DFT results

Formula; Symmetry; Case; Method; Remark; Result; experimental value
ZnSiPAs; I2_12_12_1; -; PET-OMAD-S (machine-learned potential); -; E_f -0.24 eV/atom; -
Zr6TiTe2; P-62m; same cell size and shape as Zr6NiTe2; DFT-LDA; -; density of electronic states g(E) within roughly 0.2 eV on either side of the Fermi level 0.743 states/eV per atom; -
YSc4N5; R-3m; -; DFT (PBE); -; "length of lattice vector a 3.249 Å; unit cell dimension c 39.78 Å; mass density 4.641 g/cm^3; nearest-neighbor distance averaged over all atoms 2.288 Å"; -
SnCd6SeTe6; Cm; same cell size and shape as SnGe6SeTe6; DFT (PBE); -; density of electronic states g(E) within roughly 0.4 eV on either side of the Fermi level 0.197 states/eV per atom; -
zirconium(IV) chloride (ZrCl4); P2/c; -; optB88-vdW; -; calculated VBM–CBM gap 3.58 eV; -
InBiS2; P-6m2; 1.5 GPa; AM05; -; average volume per atom 27.1 Å^3/atom; -
Fe4B6O15; R3; -; PBE+U; -; average volume per atom 11.5 Å^3/atom; -
ordered In0.5Al0.5Sb; R3m; -; PET-MAD-S 1.6 (machine-learned potential); -; lowest zone-center optical phonon frequency (negative if imaginary) 39.39 cm⁻¹; -
Ti2NbVS8; Pmmm; -; r2SCAN meta-GGA; -; magnetic moment per atom 0.12 Bohr magnetons per atom; -
BiRuO3; R3c; -; r2SCAN meta-GGA; -; density of electronic states g(E) within roughly 0.2 eV on either side of the Fermi level 0.616 states/eV per atom; -
Sr2ZrSnO6; P4/mmm; -; PBE0@PBE; -; calculated VBM–CBM gap 4.71 eV; -
Ga3Al2P2Sb3; R3m; -; PET-OMAD-S (machine-learned potential); without LO-TO splitting; highest phonon wavenumber at q = 0 (without LO–TO splitting) 413 cm⁻¹; -
CuSnF6; R-3; ε_[0001] = -2%, uniaxial; DFT (PBEsol); -; "density of electronic states g(E) within roughly 0.2 eV on either side of the Fermi level 0.504 states/eV per atom; spin polarization near the Fermi level -100 %; largest local spin magnetic moment μ_spin 0.769 Bohr magnetons; E(ε) − E(0) 0.505 meV per atom; tension-positive uniaxial stress -1.013 GPa"; -
CuGaW2O8; P2; (010) plane strained biaxially by +1.5%; DFT (PBE); -; "length of lattice vector a 4.738 Å; lattice parameter b 5.645 Å; unit cell dimension c 5.067 Å; mass density 7.707 g/cm^3; nearest-neighbor distance averaged over all atoms 1.910 Å; shortest Ga nearest-neighbour distance 2.002 Å"; -
Na4AuBiS4; C2/m; -1.2% uniaxial strain along [010]; DFT (PBEsol); -; average volume per atom 23.9 Å^3/atom; -
zinc-blende GaP; F-43m; +1% biaxial strain in the (110) plane; PW91; -; CBM effective mass 0.09 m₀; unstrained GaP (F-43m): electron mass 0.34 m_e (300 K, optical)
HfGeSi2O8; I-4m2; -1% biaxial strain in the (110) plane; DFT (PBE); -; calculated VBM–CBM gap 1.60 eV; -
MoAsBr; R3m; -; r²SCAN+rVV10; -; "Hill shear modulus 32.30 GPa; Young's modulus (Voigt–Reuss–Hill average) 80.01 GPa; C11 157.3 GPa; C12 41.04 GPa; C13 18.19 GPa"; -
Sr2OF2; Cmmm; -; DFT (PBEsol); -; CBM effective mass 0.54 m₀; -
W2TaGeSi5; Cm; -; MACE-MPA-0 (machine-learned potential); without LO-TO splitting; highest phonon wavenumber at q = 0 (without LO–TO splitting) 372 cm⁻¹; -
cubic calcium titanium oxide; -; -; DFT (PBE); -; average volume per atom 11.8 Å^3/atom; CaTiO3 (Pnma): volume 11.17 Å³/atom (298 K, diffraction)
B1 cesium iodide; -; -; PET-MAD-S 1.6 (machine-learned potential); -; average volume per atom 58.6 Å^3/atom; CsI (Pm-3m): volume 47.62 Å³/atom (diffraction)
Ga2AlP3; P3m1; (0001) plane strained biaxially by +2%; GFN1-xTB (tight binding); -; lowest zone-center optical phonon frequency (negative if imaginary) 66.73 cm⁻¹; -
ScInAlN3; Imm2; -; DFT (PBEsol); -; hole conductivity effective mass (directional harmonic mean) 0.527 m₀; -
Mn6InGaC2; P4/mmm; -3% biaxial strain in the (001) plane; DFT (PBE); -; strain along the (001) plane normal 1.780 %; -
HfTiGe2O8; I-4m2; -; r2SCAN meta-GGA; doubtful: it includes the strain energy of another functional's geometry; E_f -2.63 eV/atom; -
La3LuO6; Cm; -; DFT (PBEsol); doubtful; hole conductivity effective mass (directional harmonic mean) 2.688 m₀; -
magnesia (MgO); P6_3/mmc; -; rSCAN; -; energy relative to wurtzite 458.5 meV per atom; -
Ru4Ir; Cm; +3% uniaxial strain along [010]; DFT (PBEsol); -; "maximum first-shell bond length around iridium 2.781 Å; average lateral strain -0.688 %"; -
HfF2I2; Cmmm; 0.5 GPa; PET-OMAD-S+D3(BJ) (machine-learned potential); without LO-TO splitting; highest phonon wavenumber at q = 0 (without LO–TO splitting) 460 cm⁻¹; -
CdMn2GeO6; P-3m1; -; DFT (PBEsol); -; magnetic moment per atom 0.69 Bohr magnetons per atom; -
PbLi2Sn; Fm-3m; -; DFT-LDA; -; average volume per atom 20.2 Å^3/atom; -